DFT results

1. RhSn2 in I4/mcm, ε_biax = +3% in the (110) plane: DFT-HSE06 mean atomic volume 20 Å3/atom; vs expt.: unstrained RhSn2 (I4/mcm): volume 19.25 Å³/atom (diffraction)
2. K3Lu3Se2S4 in C2/m: CAM-B3LYP mean atomic volume 27 Å3/atom
3. TiSnPtTe6 in P3m1: r2SCAN+D3(BJ) mean atomic volume 28 Å3/atom
4. Ge3Si11 in R3m, +2.4% [1-100] uniaxial strain: PET-OMat-S (machine-learned potential) mean atomic volume 21 Å3/atom
5. ZrIn2Ga in I4/mmm: DFT-PBEsol mean atomic volume 20 Å3/atom
6. VW2CN2 in C2, at 5 GPa: DFT-r2SCAN mean atomic volume 10 Å3/atom
7. HfTiSe2Te2 in Pm, ε_biax = +0.5% in the (100) plane: HSE06+D3(BJ) mean atomic volume 24 Å3/atom
8. La2PtTe in R-3m: PET-OMat-S (machine-learned potential) mean atomic volume 31 Å3/atom
9. Cs2KLuCl6 in Fm-3m: WC mean atomic volume 33 Å3/atom
10. NbSi3C4 in Cm: DFT-PBEsol mean atomic volume 11 Å3/atom
11. Cs2BiOF5 in I4mm: DFT-r2SCAN mean atomic volume 23 Å3/atom
12. Cu2NiSiO4 in P2/m: DFT-PBEsol mean atomic volume 10 Å3/atom
13. Pd2PtTe3Se3 in R3: DFT-PBEsol mean atomic volume 22 Å3/atom
14. RbNa2AuO2 in Pnnm: MACE-MPA-0 (machine-learned potential) mean atomic volume 20 Å3/atom; vs expt.: volume 18.90 Å³/atom (diffraction)
15. Cs6OTe2 in Fm-3m: DFT-r2SCAN mean atomic volume 43 Å3/atom
16. Ca2Cu3Si in R-3m: DFT-HSE06 mean atomic volume 18 Å3/atom
17. Ir7Al in Fm-3m: PET-MAD-S 1.6 (machine-learned potential) mean atomic volume 14 Å3/atom
18. GaAl2BP4 in R3m: DFT-PBEsol mean atomic volume 18 Å3/atom
19. Ti3HfAl2C2 in P3m1: OFR2 mean atomic volume 14 Å3/atom
20. RbSnInBr4Cl2 in C2, ε_biax = -1.6% in the (001) plane: DFT-PBEsol mean atomic volume 36 Å3/atom
21. BaP3 in C2/m: DFT-HSE06 mean atomic volume 25 Å3/atom
22. hexagonal Pd2Ge: vdW-DF-cx mean atomic volume 15 Å3/atom
23. LuNbS4 in C2/c: B3LYP+SOC mean atomic volume 22 Å3/atom
24. HfTiGa2 in P4/mmm: DFT-PBEsol mean atomic volume 16 Å3/atom
25. TaBiO5 in P4/n: DFT-r2SCAN mean atomic volume 14 Å3/atom
26. Ruddlesden-Popper Ba2SnO4 in I4/mmm: MS1 mean atomic volume 17 Å3/atom; vs expt.: volume 16.17 Å³/atom (diffraction)
27. yavapaiite-type BaGeP2O8 in C2/m: AM05 mean atomic volume 13 Å3/atom; vs expt.: volume 12.95 Å³/atom (293 K, diffraction)
28. TlCdRhCl6 in P312, ε_biax = -1% in the (10-10) plane: DFT-PBEsol mean atomic volume 27 Å3/atom
29. Ti3RuCoCu in P4mm: MS0 mean atomic volume 14 Å3/atom
30. Y2ScAlO6 in C2/m: OFR2 mean atomic volume 11 Å3/atom
31. Cs3H2F in Immm: DFT-r2SCAN mean atomic volume 30 Å3/atom
32. MgSiO3 in R32: DFT-r2SCAN mean atomic volume 9 Å3/atom; vs expt.: MgSiO3 (Pbca): volume 10.43 Å³/atom (diffraction)